First-principles data

cubic Cu₂O (space group Pn-3m), +2.25% uniaxial strain parallel to [111]
functional: N12
mean atomic volume: 13 Å^3/atom
experimental value: unstrained Cu2O (Pn-3m): volume = 12.97 Å³/atom (diffraction)

hexagonal ZnNi₂Cu₃ (space group P6/mmm)
functional: DFT-HSE06
mean atomic volume: 13 Å^3/atom

MgNi2P2 (space group Fmmm)
functional: HSE12
mean atomic volume: 13 Å^3/atom

cubic CaBr₂ (space group Fm-3m)
functional: DFT-PBEsol
mean atomic volume: 29 Å^3/atom
experimental value: CaBr2 (Pnnm): volume = 32.74 Å³/atom (diffraction)